tetragonal TiSnO3 was studied in r²SCAN, where its compression modulus equals 75 GPa. In the lab, TiSnO3 (R-3) shows a bulk modulus of 23 GPa (synchrotron powder diffraction in a diamond anvil cell to 19 GPa).
the CrB-type ThIr (010) surface was studied in r²SCAN, where its vacuum work function equals 3.85 eV.
Within r²SCAN, the (11-22) surface of NiAs-type FeSb in P63/mmc is found to have a vacuum work function of 4.54 eV.
Within r2SCAN+rVV10, Ca2RuO4 in Pbca (remark: the magnetic order is undecided) is found to have a largest atomic magnetic moment of 1.12 μB, a spontaneous magnetization of 0.27 T and an energetic preference for ferromagnetism over the lowest-lying alternative ordering of 0.0 meV per magnetic atom. Measurements on Ca2RuO4 (Pbca) find an ordered moment of 1.3 μB (for Ru, by neutron diffraction, on a powder).
Within r2SCAN+rVV10, the Pt1 S2 (0001) surface in P-3m1 is found to have a surface formation energy of 0.20 J/m^2.
Within the study of doping limits (r2SCAN, against HSE06's band edges), Cd4 S5 Zn1 in R3m is found to have a p-type pinning energy relative to the VBM of 0.00 eV and a CBM energy minus n-type Fermi-level pinning energy of -0.54 eV.
Within r²SCAN, Be1 Cd3 S4 in Pmn21 is found to have a total magnetic moment per atom of 0.00 μB/atom.
Within r2SCAN, with faces that a learned potential relaxed and DFT didn't, MgB2O4 in Pbcn is found to have a formation energy of a 5 nm nanoparticle from MLIP-relaxed slabs (no DFT relaxation) of -2.632 eV/atom.
Within r²SCAN, Ag4VO4 in I-4 is found to have a density ρ of 6.83 g/cc, a signed distance to the hull of all other phases (positive above) of 40 meV per atom, a cohesive energy per atom of 4.13 eV/atom and a DOS(E_F) of 0.14 per eV per atom.
Within r²SCAN, the (111) surface of CoPdP in P4/nmm (no spin) is found to have a vacuum work function of 5.00 eV.
Within r²SCAN, B1 N1 Zr2 in R-3m (spin-paired calculation) is found to have a density ρ of 6.46 g/cc, a cohesive energy per atom of 6.88 eV/atom and a DOS(E_F) of 0.184 per eV per atom.
Within r2SCAN+rVV10, the Pd3 Sb4 Zr3 (100) surface in I-43d (remark: may be polar) is found to have a surface formation energy of 1.50 J/m^2.
the Br1 Cl1 Na2 (21-34) surface in R-3m was studied in r2SCAN+rVV10, where its surface formation energy equals 0.36 J/m^2.
Ca4S3 in R-3m was studied in rev-vdW-DF2, where its sliding energy barrier equals 5.06 meV/Å² and its energy barrier for interlayer sliding at the more resistant gap if two exist equals 5.06 meV/Å².
Within r2SCAN+rVV10, MgAs2 in C2/m is found to have a compression modulus of 41 GPa.
the As1 La1 P4 (100) surface in P21/m was studied in r2SCAN+rVV10 (remark: may be polar), where its surface formation energy equals 1.21 J/m^2.
ZrVP in Pnma was studied in PBEsol, where its surface energy weighted by Wulff facet area fractions equals 2.383 J/m^2, its largest {hkl} Wulff area fraction equals 25 %, its flatness of the equilibrium crystal habit equals 1.02, its elongation of the crystal's equilibrium form equals 1.02, its sphericity of the Wulff shape equals 0.96 and its nanoparticle formation energy (size 5 nm) equals -0.936 eV/atom.
Within r²SCAN, Si3 Sr5 in I4/mcm is found to have a shear elastic modulus of 24 GPa and a Young's modulus of elasticity of 58 GPa.
Within r²SCAN, the Ge2 Ni1 (111) surface in Fm-3m is found to have an energy of oxygen adsorption with the regularized-restored SCAN (r²SCAN) functional of 0.84 eV, an energy of nitrogen adsorption with the regularized-restored SCAN (r²SCAN) functional of 1.33 eV and a r2SCAN-calculated ΔΔE_ads(N − O) of 0.49 eV.
Within r2SCAN+rVV10, Se2 Ta5 in I4/mmm is found to have an elongation of the crystal's equilibrium form of 1, a flatness of the equilibrium crystal habit of 6.5, a largest {hkl} Wulff area fraction of 77 %, a surface energy weighted by Wulff facet area fractions of 0.66 J/m^2, a nanoparticle formation energy (size 5 nm) of -0.297 eV/atom and a sphericity of the Wulff shape of 0.55.
Within r²SCAN, the (10-13) surface of MgNi2Sb in P63/mmc (no spin) is found to have a vacuum work function of 4.20 eV.
Within r²SCAN, the Nd2Hf2O7 pyrochlore (111) surface is found to have a surface formation energy of 1.22 J/m^2.
Cu2 S2 Tl1 in I4/mmm was studied in r²SCAN, where its compression modulus equals 47 GPa.
Within r²SCAN, Al1 O8 Sr4 Ta1 in Cmmm is found to have a total magnetic moment per atom of 0.00 μB/atom.